MACE-MPA-0 (machine-learned potential) gives BaB2ZrS3O3 (P1) (remark: without LO-TO splitting) a top zone-centre optical mode of 1191 1/cm.
MACE-MPA-0 (machine-learned potential) predicts that NaLiCdO2 (C2/m) (remark: without LO-TO splitting) has a top zone-centre optical mode of 519 1/cm.
HSE06 gives PtLaGe₃ (I4mm, #107) (+1.5% uniaxial strain along [001]) (remark: without LO-TO splitting) a top zone-centre optical mode of 238 1/cm.
PBEsol gives CdLiTeI (R3m, #160) (remark: without LO-TO splitting) a top zone-centre optical mode of 306 1/cm.
r²SCAN predicts that Co4HfNbSi4 (Cmmm) (+2.4% uniaxial strain along [100], other dimensions held) (remark: without LO-TO splitting) has a top zone-centre optical mode of 531 1/cm.
Experimentally, unstrained SiC (15R, R3m) has a highest zone-centre phonon of 965 cm⁻¹ (Raman). Tersoff (force field) predicts that 15R-carborundum (+1.6% biaxial strain in the (11-20) plane, other dimensions held) (remark: without LO-TO splitting) has a top zone-centre optical mode of 969 1/cm.
HSE06 gives In₂Cd₂Zn₃S₈ (F222, #22) (-1.2% biaxial strain in the (001) plane) (remark: without LO-TO splitting) a top zone-centre optical mode of 339 1/cm.
HSE06 predicts that SnTiMg₂ (P4/mmm, #123) (remark: without LO-TO splitting) has a top zone-centre optical mode of 298 1/cm.
PET-OMAD-S (machine-learned potential) gives SrPdP (P63/mmc) (remark: without LO-TO splitting) a top zone-centre optical mode of 319 1/cm.
rVV10 gives NbSe₂Br₂ (C2/m, #12) (remark: without LO-TO splitting) a top zone-centre optical mode of 321 1/cm.
PET-MAD-S 1.6 (machine-learned potential) gives K2BaMgP2 (P-4m2) (remark: without LO-TO splitting) a top zone-centre optical mode of 263 1/cm.
r²SCAN gives Ti10CdIn (C2/m) (-3% uniaxial strain along [100], other dimensions held) (remark: without LO-TO splitting) a top zone-centre optical mode of 277 1/cm.
PBEsol gives MgPdAu6 (I4/mmm) (remark: without LO-TO splitting) a top zone-centre optical mode of 257 1/cm.
HISS gives NiPd₂RuGe₂ (P-4m2, #115) (remark: without LO-TO splitting) a top zone-centre optical mode of 300 1/cm.
PBEsol gives HgZnBe₂S₄ (P-42m, #111) (-1% biaxial strain in the (001) plane) (remark: without LO-TO splitting) a top zone-centre optical mode of 549 1/cm.
WC gives rock-salt TiC (Fm-3m) (remark: without LO-TO splitting) a top zone-centre optical mode of 536 1/cm.
When unstrained CoSi (B20 cubic, P213) is measured, the highest zone-centre phonon is 423.4 cm⁻¹ (single crystal, 40 K, inelastic neutron scattering). GFN1-xTB (tight binding) predicts that B20 CoSi (P213) (+2.4% uniaxial strain along [110]) (remark: without LO-TO splitting) has a top zone-centre optical mode of 412 1/cm.
LDA gives zirconium monotelluride (P4/nmm, #129) (-2.4% biaxial strain in the (001) plane) (remark: without LO-TO splitting) a top zone-centre optical mode of 205 1/cm.
r²SCAN gives TaCu₃S₂Te₂ (Cmm2, #35) (+3% uniaxial strain along [010], other dimensions held) (remark: without LO-TO splitting) a top zone-centre optical mode of 409 1/cm.
PET-OMat-S (machine-learned potential) gives Ca2AlSi3 (Imm2) (remark: without LO-TO splitting) a top zone-centre optical mode of 443 1/cm.
PET-OMat-S (machine-learned potential) predicts that SbTe (I4/mmm) (remark: without LO-TO splitting) has a top zone-centre optical mode of 127 1/cm.
PET-OMat-S (machine-learned potential) gives Cu₂Ta (I4/mmm, #139) (remark: without LO-TO splitting) a top zone-centre optical mode of 209 1/cm.
PBEsol gives NiCoRuW (Pmmm, #47) (+2% biaxial strain in the (001) plane) (remark: without LO-TO splitting) a top zone-centre optical mode of 262 1/cm.
In the lab, unstrained EuC2 (C2/c) shows a highest zone-centre phonon of 1837 cm⁻¹ (powder, Raman). PET-OMat-S (machine-learned potential) predicts that europium dicarbide (I4/mmm, #139) (+1% biaxial strain in the (001) plane) (remark: without LO-TO splitting) has a top zone-centre optical mode of 1750 1/cm.
r2SCAN+D3(BJ) gives Sn₂WS₅Te (P3m1, #156) (remark: without LO-TO splitting) a top zone-centre optical mode of 410 1/cm.
r²SCAN predicts that caesium zirconium chloride (P-3m1, #164) (+1% uniaxial strain along [1-100]) (remark: without LO-TO splitting) has a top zone-centre optical mode of 320 1/cm.
HSE06+D3 gives PH4Br (P4/nmm) (+4.5% shear strain between [100] and [001]) (remark: without LO-TO splitting) a top zone-centre optical mode of 2506 1/cm.
BLYP+D3 predicts that α-oxygen (C2/m, #12) (at 1.5 GPa) (remark: without LO-TO splitting) has a top zone-centre optical mode of 1478 1/cm.
HSE06 gives Ta2Si (P-3m1) (-1% biaxial strain in the (10-10) plane) (remark: without LO-TO splitting) a top zone-centre optical mode of 442 1/cm.
r²SCAN gives InSc₃O₆ (R-3, #148) (remark: without LO-TO splitting) a top zone-centre optical mode of 674 1/cm.
SOGGA predicts that Pd₇Sb (Fm-3m, #225) (remark: without LO-TO splitting) has a top zone-centre optical mode of 233 1/cm.
HSE06 predicts that CuPd₂Sn (Fm-3m, #225) (remark: without LO-TO splitting) has a top zone-centre optical mode of 176 1/cm.